Ti3CrN4 in Pm-3m; HSE06; magnetic moment per atom 0.33 Bohr magnetons per atom
cubic perovskite SrFeO3 in Pm-3m, +3% biaxial strain in the (110) plane, other dimensions held; r²SCAN+rVV10; magnetic moment per atom 0.80 Bohr magnetons per atom; vs expt.: unstrained SrFeO3 (Pm-3m): saturation moment per atom = 0.7 μB (in a saturating field, 4 K, pulsed-field magnetization along [111])
MnSiO3 in R-3, No. 148, +1.6% biaxial strain parallel to (0001), zero out-of-plane strain; PBEsol; magnetic moment per atom 0.00 Bohr magnetons per atom
B2 TiCu in Pm-3m, No. 221, using the TiRu cell parameters; optB86b-vdW; magnetic moment per atom 0.44 Bohr magnetons per atom
CeIrCoO6 in P312; LDA; magnetic moment per atom 0.21 Bohr magnetons per atom
MgScIrNi in F-43m, on the lattice of MgScIrRh; r²SCAN+SOC; magnetic moment per atom 0.04 Bohr magnetons per atom
TiPt2Se4Te2 in P-3m1, No. 164, ε_[11-20] = +1%, uniaxial; r²SCAN+D3(BJ); magnetic moment per atom 0.03 Bohr magnetons per atom
Fe3N2 (iron nitride) in I4/mmm, No. 139; PBEsol (remark: not the ground state); magnetic moment per atom 0.00 Bohr magnetons per atom
MgVO3 (magnesium vanadium oxide) in Cmcm, No. 63, +1.6% biaxial strain parallel to (100), zero out-of-plane strain; PBEsol; magnetic moment per atom 0.20 Bohr magnetons per atom
intermetallic HfNbMn2 in P4/mmm, No. 123; r²SCAN+SOC; magnetic moment per atom 0.14 Bohr magnetons per atom
rhombohedral LaFeO3 in R-3c, No. 167, (0001) biaxial strain, ε = +1.2%; r²SCAN; magnetic moment per atom 0.99 Bohr magnetons per atom; vs expt.: unstrained LaFeO3 (orthorhombic perovskite, Pnma): saturation moment per atom = 0.0088 μB (single crystal, in a saturating field, weak ferromagnetic moment of canted antiferromagnet)
VMnAs in P4/nmm; r²SCAN; magnetic moment per atom 0.00 Bohr magnetons per atom
intermetallic LaCo2Ga in R-3m, No. 166; PBEsol; magnetic moment per atom 0.19 Bohr magnetons per atom
intermetallic MnAl in Pm-3m, No. 221, (111) biaxial strain, ε = +2%; SCAN+rVV10; magnetic moment per atom 1.68 Bohr magnetons per atom
CuAu-I-type MnPd, ε_[110] = -2.25%, uniaxial; LDA (VWN); magnetic moment per atom 0.00 Bohr magnetons per atom
SrFeMnSi2 in I-4m2; PBEsol; magnetic moment per atom 0.53 Bohr magnetons per atom